Compound, Theory, Largest site-resolved magnetic moment [μB], Magnetization [T], Ferromagnetic stabilization energy relative to the lowest competing magnetic order [meV per magnetic atom], experiment
double perovskite Ca₂MnWO₆, r²SCAN, 4.10, 0.00, -20, "ordered moment 4.91 μB (for Mn, 1.9 K, neutron powder diffraction)"